First-principles data

Crystal; Symmetry; Case; measured; Theory; Remark; Result
rhombohedral CrSiTe₃; R3̄; -; band gap 0.4 eV (layered rhombohedral R-3, single crystal, 300 K, UV-visible absorption); DFT-HSE06; doubtful: the step to a band edge, which was taken from another method's bands, may not hold here; calculated bandgap energy 0.95 eV
C49 HfSi₂; Cmcm; -; -; DFT-PBEsol; -; average DOS within approximately ±0.4 eV of the Fermi level 0.245 states/eV per atom
Ti2CN; R-3m; neutral Ti vacancy, 28-atom cell, from the pure elements; -; vdW-DF2; doubtful: it includes the strain energy of another functional's geometry; E_f 4.24 eV
tetragonal CaLi₂GeO₄(100); I4̄2m; 5.1 Å thick film; -; DFT-PBE; doubtful: it includes the strain energy of another functional's geometry; surface energy σ 0.89 J m-2
fluorite-type Al2Cu; Fm-3m; (110) surface, 12.3 Å film; -; DFT-PBEsol; doubtful; average DOS within approximately ±0.2 eV of the Fermi level 0.348 states/eV per atom
orthorhombic ZnMg₂O₃(001); Immm; 9.1 Å thick film; -; DFT-HSE06; -; calculated bandgap energy 2.76 eV
orthorhombic Nb₄Ta₄C₇P; Imm2; -; -; PET-OMat-S (machine-learned potential); -; "polycrystalline shear modulus in the Voigt-Reuss-Hill approximation 92.91 GPa; Hill-averaged Young's modulus 247.2 GPa; maximum zone-centre phonon frequency ω_max of the modelled cell 595.4 cm-1; alloy formation enthalpy from the Pmm2 parent compounds TaNbP₂ and TaNbC₂ 68.86 meV atom⁻¹"
tetragonal ordered Si₂.₅Ge₁.₅C(100); I4̄m2; 3.6 Å thick film; -; DFT (LDA); -; EA 4.56 eV
monoclinic Sn₂Zn₃MgSi₂N₈; C2; -; -; vdW-DF2; -; harmonic average of the effective mass of holes over crystal directions 1.229 m_e
tetragonal Pt₂Ti₂GeSi; P4̄m2; neutral Pt antisite on the Ge site, biaxially strained by -0.75% in the (001) plane, cell of 48 atoms; -; DFT-r2SCAN; -; "net spin magnetic moment per cell 2 Bohr magnetons; maximum site-projected spin moment 0.193 Bohr magnetons"
Hf5C3N2; R-3m; neutral C vacancy (site 2 of 2), 30-atom cell; -; DFT-r2SCAN; doubtful: the average over energy may be far from the value at the Fermi level itself, and can even change the other way; average DOS within approximately ±0.4 eV of the Fermi level 0.241 states/eV per atom
trigonal CrNbHfN₃; P3m1; neutral Hf monovacancy, 24-atom supercell, elemental reference states; -; DFT-r2SCAN; doubtful: it includes the strain energy of another functional's geometry; E_f -0.62 eV